- cobalt metal in #225: PBEsol density of states within about 0.2 eV of the Fermi level 1.140 states/eV per atom, mean Fermi velocity 3.768 10⁵ m/s, spin polarisation near the Fermi level -73.17 %, shear modulus (Hill average) 118.8 GPa, Young's modulus (Hill average) 307.3 GPa, elastic constant C11 340.9 GPa [experimental value: Young's modulus 199.7 GPa (β (fcc), 298 K), C11 225 GPa (298 K); Co (hcp (A3), P63/mmc): shear modulus 79.92 GPa]
- B33 ZrNi, at 15 GPa: PBEsol density of states within about 0.2 eV of the Fermi level 0.703 states/eV per atom, mean Fermi velocity 3.103 10⁵ m/s, melting point 1579 K [experimental value: ZrNi (B33 (CrB type), Cmcm) at ambient pressure: melting point 1533 K]